DFT results

formula & symmetry & system & observed & method & remark & result \\
\hline
hexagonal rubidium vanadium bromide RbVBr3 & P63/mmc & lattice fixed to that of RbVCl3 & - & DFT (LDA) & - & total magnetic moment per atom 0.5 μ_B/atom \\
ZrCuSiAs-type LaMnAsO & - & under an applied pressure of 4 GPa & - & DFT-PBEsol & doubtful: the gap is so narrow that the bands may be inverted & me* 0.68 m_e \\
monoclinic copper thiochromite & P2/m & - & - & DFT-PBE & - & D(E) averaged from about 0.2 eV below to about 0.2 eV above EF 0.539 states/eV per atom; spin polarization around the Fermi energy 83.66 %; maximum site-projected spin moment 2.534 Bohr magnetons; total-energy difference E − E_I41/amd 109.5 meV atom⁻¹ \\
tetragonal lead titanate & P4mm & biaxially strained by +1% in the (110) plane & unstrained PbTiO3 (P4mm): volume 12.62 Å³/atom (298 K, diffraction) & DFT-PBE & doubtful: it relaxed to a cell whose proportions differ from the given one's by over 8% & cell volume per atom 14 Å³ per atom \\